rVV10 run on Pu4BiSb3 in Pm-3m finished: density of states within about 0.2 eV of the Fermi energy = 3.088 states/eV per atom, DOS spin polarization near E_F = 94.61 %, maximum local spin moment = 4.951 μB
rev-vdW-DF2 run on HgCN2 in P21/c, -1.5% equibiaxial strain in (001) finished: V/N = 15.3 A^3/atom [experimental value: unstrained HgCN2 (P21/c): volume = 15.25 Å³/atom (diffraction)]
r2SCAN run on Cd4Te3S in Pm-3m finished: formation energy per atom = -0.40 eV per atom
LDA run on Fe5Sn in P4/mmm finished: density of states within about 0.2 eV of the Fermi energy = 0.798 states/eV per atom, DOS spin polarization near E_F = -34.04 %, maximum local spin moment = 2.589 μB
r²SCAN+D3(BJ) run on InGaAs2 in Cmmm finished: reflectance R at λ = 589 nm = 68.27 %, n at 589 nm = 3.178, optical extinction coefficient at a wavelength of 589 nm = 4.754, n at 193 nm = 0.604, optical extinction coefficient at a wavelength of 193 nm = 2.287
PBEsol+D3(BJ) run on GaAl4N5 in I-4, +2% uniaxial strain along [110] finished: V/N = 10.6 A^3/atom
r2SCAN run on Au2SnBi in Pmmn finished: V/N = 24.4 A^3/atom
LDA run on ZrCuAl in Imma, -3% axial strain in the [010] direction finished: density of states within about 0.2 eV of the Fermi energy = 1.165 states/eV per atom
TASK run on NaSnAs in P63mc finished: directionally averaged hole effective mass (harmonic mean) = 0.435 m0
AM05 run on AuVS2 in R-3m, external pressure of 15 GPa finished: density of states within about 0.2 eV of the Fermi energy = 0.393 states/eV per atom, ⟨v_F⟩ = 4.015 10⁵ m/s
vdW-DF-cx run on C3H9In in P42/n, external pressure of 3 GPa (remark: doubtful) finished: directionally averaged hole effective mass (harmonic mean) = 1.334 m0
r2SCAN run on MnIrCoAl in P4/nmm finished: lowest optical-branch frequency at the BZ center (negative for an imaginary mode) = 103.8 cm-1